r²SCAN+U and HSE06 gives iron orthosilicate olivine a static εr of 8.8. In the lab, it shows a static permittivity of 8.58 (along b, two-terminal capacitance at 1 MHz).
r²SCAN + spin-orbit coupling predicts that electrons as charge carriers in magnesium boron nitride (P4/mmm, No. 123) (remark: The undoped crystal's own electrons and holes change the coefficient by 10 μV/K or more up to 10¹⁸ per cm³ at 600 K and up to 10¹⁹ at 900 K, and the second set's often at heavier doping and lower temperature too. Those values hang on the gap, and on giving electrons and holes the same relaxation time. r2SCAN usually makes a gap too narrow. HSE06 gives these bands a gap of 1.26 eV) has a Seebeck coefficient (1e+18 cm⁻³ doping, 600 K) of -422 uV/K, a Seebeck coefficient (1e+19 cm⁻³ doping, 600 K) of -250 uV/K and a Seebeck coefficient (1e+20 cm⁻³ doping, 600 K) of -95 uV/K.
r²SCAN+U gives BaMn3O12P3 (Imma, No. 74) a net spin moment of 0.74 μ_B/atom.
HSE06 + spin-orbit coupling gives electrons as charge carriers in ordered Ba0.5Ca0.5Te2 (P4/nbm, No. 125) a Seebeck coefficient (1e+18 cm⁻³ doping, 300 K) of -602 uV/K, a Seebeck coefficient (1e+19 cm⁻³ doping, 300 K) of -405 uV/K, a Seebeck coefficient (1e+20 cm⁻³ doping, 300 K) of -221 uV/K and a Seebeck coefficient (1e+21 cm⁻³ doping, 300 K) of -91 uV/K.
r²SCAN+U predicts that KNiP3O9 (R3) has a spontaneous polarization of 1.8 μC/cm2, a barrier height for polarisation switching, upper bound of 18.1 meV per atom, an upper bound on the polar well depth of 18.1 meV per atom, an upper bound on the ideal switching field of 178 MV/cm and an excess energy of the non-polar reference phase over the polar crystal of 18.1 meV per atom.
r²SCAN+U predicts that TiNbO4 (I41md) (remark: has imaginary modes) has a minimum phonon frequency (negative if imaginary) of -18 1/cm and a maximum phonon frequency of 820 1/cm.
r²SCAN+rVV10 gives Ba2S2Te2Zr (I4/mmm, No. 139) (calculated at 300 K) a third-order anharmonic force in classically sampled thermal configurations as a percent of the harmonic force of 18, a percent 4-phonon contribution to τ⁻¹ of heat-carrying phonons of 13 and a percentage of lattice thermal conductivity from wave-like tunnelling of 8.
DFT (r2SCAN) predicts that chalcopyrite BeP2Sn has a minimum Be–P interatomic distance of 2.20 Å and a minimum Sn–P interatomic distance of 2.52 Å.